DFT results

Calculations on monoclinic LuSbO4 (space group P2/c, monoclinic) with hybrid DFT (HSE06) yield a formation energy of -2.4 eV per atom.
Calculations on hexagonal Zr2BS (space group P63/mmc, hexagonal) with MACE-MPA-0 (machine-learned potential) yield a formation energy of -1.2 eV per atom.
With rMS-RPBEl, we obtain for scheelite-type LaAsO4 a formation energy of -2.2 eV per atom. Experimentally, LaAsO4 (P21/c) has a formation enthalpy of -1556.9 kJ/mol, or -2.6894 eV/atom (298 K).
Calculations on cubic ZnSnF6 (space group Fm-3m, cubic) with DFT-PBEsol yield a formation energy of -2.4 eV per atom.
With PET-OMat-S (machine-learned potential), we obtain for Pd5Si (space group R32) a formation energy of -0.3 eV per atom.
With hybrid DFT (HSE06), we obtain for trigonal BaInBi (space group P3m1, trigonal) (remark: doubtful: it includes the strain energy of another functional's geometry) a formation energy of -0.7 eV per atom.
Calculations on orthorhombic MoSiC2 (space group Pmn21, orthorhombic) with DFT (r2SCAN) yield a formation energy of 0.3 eV per atom.
With DFT (r2SCAN), we obtain for BaCuInSn2 (space group Imm2) a formation energy of -0.4 eV per atom.
With revTPSS, we obtain for PdPt3Sn4 (space group Pm) (remark: doubtful: it includes the strain energy of another functional's geometry) a formation energy of -0.6 eV per atom.
With r²SCAN+rVV10+SOC, we obtain for monoclinic PbSnSeTe (space group P21/m, monoclinic) a formation energy of -0.4 eV per atom.
With SevenNet-l3i5 (machine-learned potential), we obtain for tetragonal AgBiOTe (space group P4/nmm, tetragonal) a formation energy of -0.6 eV per atom.
With optB88-vdW, we obtain for hexagonal Hf4AuC2S (space group P-6m2, hexagonal) a formation energy of -1.2 eV per atom.
Calculations on Pb4AtI7 (space group Cm) with rev-vdW-DF2 (remark: doubtful: it includes the strain energy of another functional's geometry) yield a formation energy of -0.9 eV per atom.
With PET-OMAD-S (machine-learned potential), we obtain for γ-TiAl (space group P4/mmm) a formation energy of -0.4 eV per atom. As measured, it has a formation enthalpy of -72.7 kJ/mol, or -0.377 eV per atom.
With r²SCAN+SOC, we obtain for tetragonal CdMgPt2Al (space group I-4m2, tetragonal) a formation energy of -0.6 eV per atom.
With DFT-PBEsol, we obtain for hexagonal Ti2PtCuIn2 (space group P-6m2, hexagonal) a formation energy of -0.4 eV per atom.
Calculations on tetragonal NaLi2AgI4 (space group I-42m, tetragonal) with DFT (r2SCAN) yield a formation energy of -1.2 eV per atom.
Calculations on trigonal Al3PBi2 (space group P3m1, trigonal) with AM05 yield a formation energy of 0.0 eV per atom.
With DFT-PBEsol, we obtain for tetragonal LiZn2GaSe4 (space group I-42m, tetragonal) a formation energy of -0.8 eV per atom.
Calculations on RbLaAu2Br6 (space group R3) with DFT-PBEsol yield a formation energy of -1.2 eV per atom.
Calculations on Ta3Se2 (space group I4/mmm) with SCAN+rVV10 yield a formation energy of -0.5 eV per atom.
With DFT-PBEsol, we obtain for GdCuMnGe2 (space group I-4m2) a formation energy of -0.5 eV per atom.
With PET-MAD-S 1.6 (machine-learned potential), we obtain for Be4ZrTi (space group Immm) a formation energy of -0.2 eV per atom.
With PET-OMat-S (machine-learned potential), we obtain for tetragonal Ta3Ni (space group P4/mmm, tetragonal) a formation energy of -0.1 eV per atom.
With DFT (LDA), we obtain for cubic ScPtCoIn (space group F-43m, cubic) a formation energy of -0.6 eV per atom.
Calculations on monoclinic PbV2O6 (space group C2/m, monoclinic) with vdW-DF2 yield a formation energy of -2.5 eV per atom. When PbV2O6 (Pnma) is measured, the formation enthalpy is -1842 kJ/mol (room-temperature solution calorimetry).
With MACE-MPA-0 (machine-learned potential), we obtain for Zr2CoAl8 (space group P4/mmm) a formation energy of -0.5 eV per atom.
Calculations on KCaYF6 (space group P-6) with WC yield a formation energy of -3.8 eV per atom.
Calculations on trigonal Rh3MgIn2 (space group P-3m1, trigonal) with optB88-vdW yield a formation energy of -0.5 eV per atom.
With LAK, we obtain for cubic Li2MgIn (space group Fm-3m, cubic) a formation energy of -0.3 eV per atom.
With DFT (r2SCAN), we obtain for monoclinic CaTlInCl4 (space group Cm, monoclinic) a formation energy of -1.8 eV per atom.
With DFT (LDA), we obtain for AlPOTe3 (space group P1) (remark: doubtful: it includes the strain energy of another functional's geometry) a formation energy of -0.6 eV per atom.